DFT-PBEsol predicts that Sc2InN3 [Immm] has a cell volume per atom of 11.7 Å^3/atom. HSE03 gives a nanosheet of InS an ionization potential (IP) of 6.83 eV. DFT (LDA) gives α-SnO [P4/nmm] an electronic density of states near the Fermi level (within about 0.4 eV) of 0.055 states/eV per atom. PBE+D3(BJ) gives a nanosheet of Bi2MnTe4 (two monolayers in the same orientation, tellurium above bismuth) a maximum atom-resolved spin moment of 4.059 μB and an interlayer binding energy of the bilayer of 0.392 J/m2. DFT-r2SCAN predicts that BaHf2O6Sr [#225] has an average electron effective mass of 0.48 mₑ. RPBE gives Ni2SeTe [#187] an electronic density of states near the Fermi level (within about 0.4 eV) of 0.701 states/eV per atom. optB86b-vdW predicts that InGaAl2O6 [Pm] (2 + 2 superlattice) (remark: doubtful: it includes the strain energy of another functional's geometry) has a formation energy of -2.49 eV atom⁻¹. DFT-PBE gives MoN2W [#156] (m/n superlattice, m = 4, n = 4) an electronic density of states near the Fermi level (within about 0.4 eV) of 0.386 states/eV per atom. PBE+D3(BJ) predicts that a nanosheet of Br2Cd has an ionization potential (IP) of 7.20 eV. SevenNet-l3i5+D3(BJ) (machine-learned potential) predicts that a nanosheet of In2SeTe (two stacked monolayers, same orientation, selenium over hollow sites) has an interlayer binding energy of the bilayer of 0.253 J/m2. DFT-PBEsol gives AgAuPdSn [Pmn21] a calculated bandgap energy of 0.00 eV. MACE-MPA-0 (machine-learned potential) predicts that ScInO3 [P-3m1] (2 + 2 superlattice) has an elastic stiffness coefficient c11 of 256.2 GPa, an elastic stiffness coefficient c12 of 152.4 GPa, an elastic stiffness coefficient c13 of 116.9 GPa, an elastic stiffness coefficient c33 of 170.8 GPa and an elastic stiffness coefficient c44 of 69.63 GPa. rev-vdW-DF2 predicts that a nanosheet of Te2W has an EA of 3.82 eV. DFT-r2SCAN predicts that Cl6TeTl2 [#225] has an average electron effective mass of 0.55 mₑ. Experimentally, CsI3Sn (Pnma) has a volume of 43.59 Å³/atom (300 K, diffraction). BLYP gives alpha-CsI3Sn a cell volume per atom of 54.5 Å^3/atom. DFT-PBEsol gives CMo2NRuTi [#25] (m/n superlattice, m = 2, n = 2) an electronic density of states near the Fermi level (within about 0.4 eV) of 0.572 states/eV per atom. DFT (LDA) predicts that a nanosheet of HfSeTe (remark: doubtful: it includes the strain energy of another functional's geometry) has a formation energy of -1.01 eV atom⁻¹. DFT-PBEsol gives Al2GaIn3Sb6 [#115] a cell volume per atom of 31.7 Å^3/atom. DFT-r2SCAN gives Ge2TaY [#26] an electronic density of states near the Fermi level (within about 0.4 eV) of 0.342 states/eV per atom. DFT-PBE predicts that ZnMnSeS [P3m1] (2 + 2 superlattice) has a net spin moment of 1.25 μB/atom. rVV10 predicts that a nanosheet of SeTeW (two stacked monolayers, same orientation, tellurium over hollow sites) (remark: doubtful) has an EA of 4.54 eV. MACE-MPA-0 (machine-learned potential) predicts that Fe2SbSe [#187] has a bulk modulus K of 76 GPa. DFT-r2SCAN gives CsLuSSe [#11] (m/n superlattice, m = 2, n = 2) a density of 5.869 g/cm^3, a nearest-neighbor distance averaged over all atoms of 2.936 angstrom, a unit cell dimension a of 9.443 angstrom, a unit-cell edge length b of 4.083 angstrom, a lattice constant c of 12.53 angstrom and an interaxial angle β in the conventional cell of 101.2 degrees. DFT-HSE06 gives In3PAsSb [Imm2] a calculated bandgap energy of 0.43 eV.